{"formula": "half-Heusler LiMgAs", "case": "(110) surface, 11.0 Å thick", "xc": "DFT-LDA", "remark": "doubtful: it includes the strain energy of another functional's geometry", "surface energy [J/m2]": 0.79}
{"formula": "AlB2-type CrB2", "sg": "P6/mmm", "case": "(11-20) surface, 5.9 Å film", "xc": "GGA-PBEsol", "density of states within about 0.2 eV of the Fermi level [states/eV per atom]": 0.412, "spin polarisation near the Fermi level [%]": -11.51, "largest spin moment on one atom [μB]": 0.630}
{"formula": "divanadium pentoxide", "sg": "Pnma", "case": "neutral vacant oxygen site (site 1 of 4), 28 atoms/cell", "xc": "GGA-PBE", "remark": "doubtful", "largest spin moment on one atom [μB]": 0.693}
{"formula": "TiGeSi", "sg": "F222", "case": "(110) surface, 6.3 Å thick", "xc": "r²SCAN", "work function [eV]": 4.73}
{"formula": "tetragonal silicon(IV) sulfide", "xc": "SevenNet-l3i5 (machine-learned potential)", "formation energy [eV/atom]": -0.64, "observed": "SiS2 (Ibam): formation enthalpy -250 kJ/mol, or -0.88 eV/atom (298 K, thermochemical tables)"}
{"formula": "2H-stannic sulfide", "sg": "P-3m1", "case": "2D sheet, layer count 4", "xc": "DFT-LDA", "ionization energy [eV]": 6.79, "observed": "SnS2 (P-3m1): ionisation energy 6.54 eV"}
{"formula": "Cd4ZnSe3S2", "sg": "Cm", "xc": "PW91", "volume [Å³/atom]": 27.2}
{"formula": "CaCu5-type YNi5", "xc": "GGA-PBEsol", "density of states within about 0.4 eV of the Fermi level [states/eV per atom]": 1.092, "spin polarisation near the Fermi level [%]": -25.93, "largest spin moment on one atom [μB]": 0.346}